T2-MgAl2C2: calculated and measured properties

Lattice constant a. Calculations give 3.39 Å with DFT-PBE, 3.37 Å with DFT (r2SCAN) and 3.375 Å with DFT-PBEsol. Experiment gives 3.368 Å and 3.377 Å.

Lattice constant c. Calculations give 5.82 Å with DFT-PBE, 5.772 Å with DFT-PBEsol and 5.773 Å with DFT (r2SCAN). Experiment gives 5.817 Å, 5.807 Å (single crystal, single-crystal X-ray diffraction) and 5.807 Å.

Volume. Calculations give 11.82 Å³/atom with revPBE, 11.35 Å³/atom with r2SCAN+rVV10, 10.93 Å³/atom with HSE06+D3, 11.6 Å³/atom with DFT-PBE, 11.25 Å³/atom with r2SCAN+D4, 11.33 Å³/atom with r2SCANh, 11.39 Å³/atom with DFT-PBEsol, 11.34 Å³/atom with hybrid DFT (HSE06), 11.26 Å³/atom with PBE+D3(BJ), 11.3 Å³/atom with MACE-MPA-0+D3(BJ) (machine-learned potential), 11.34 Å³/atom with PET-OMAD-S (machine-learned potential), 11.39 Å³/atom with DFT (r2SCAN), 11.2 Å³/atom with HSEsol and 11.11 Å³/atom with DFT (LDA). Experiment gives 11.49 Å³/atom (298 K, diffraction).